Within r2SCAN+D3(BJ), K₂ZrTeO₆ in Fm3̄m is found to have a V/N of 12.9 Å³/atom. Within WC, Rh₆Al₂B in Fm3̄m (remark: doubtful: it includes the strain energy of another functional's geometry) is found to have a formation energy per atom of -0.53 eV per atom. RbClF₂ in R3̄m (cell parameters taken from KClF₂) was studied in DD-RSH-CAM, where its calculated minimum direct band gap equals 9.282 eV. HfMoN2 in Pmma was studied in GGA-PBEsol, where its B_0 equals 318 GPa. MoPt2-type WPt₂ ((001) plane strained biaxially by +1%) was studied in r²SCAN, where its softest optical mode frequency at q = 0 (negative if unstable) equals 104.8 cm⁻¹. wurtzite gallium(III) phosphide ((112̄0) plane strained biaxially by -2.25%) was studied in DFT-LDA, where its calculated minimum direct band gap equals 1.016 eV. Experiment gives GaP (P63mc) a band gap of 2.19 eV (nanostructure, film, 10 K, photoluminescence excitation). Within MS0, In₂AlP₂As in P3̄m1 is found to have a V/N of 19.8 Å³/atom. V₅Au in Cmmm was studied in HSE, where its N(E) within ~0.2 eV of E_F equals 0.547 states/eV per atom. Hf₂ZrN in Cmmm was studied in GGA-PBEsol, where its B_0 equals 145 GPa. Co2NiAl3 in P4/mmm was studied in GGA-PBEsol (remark: without LO-TO splitting), where its highest optical phonon frequency at Γ equals 391 cm⁻¹. Within GGA-PBEsol, SrSnHgO₂Cl₂ in Cm is found to have a calculated minimum direct band gap of 2.422 eV. Within revTPSS, monoclinic tungsten diphosphide (+1.5% strain applied along the [100] axis) is found to have a N(E) within ~0.2 eV of E_F of 0.302 states/eV per atom.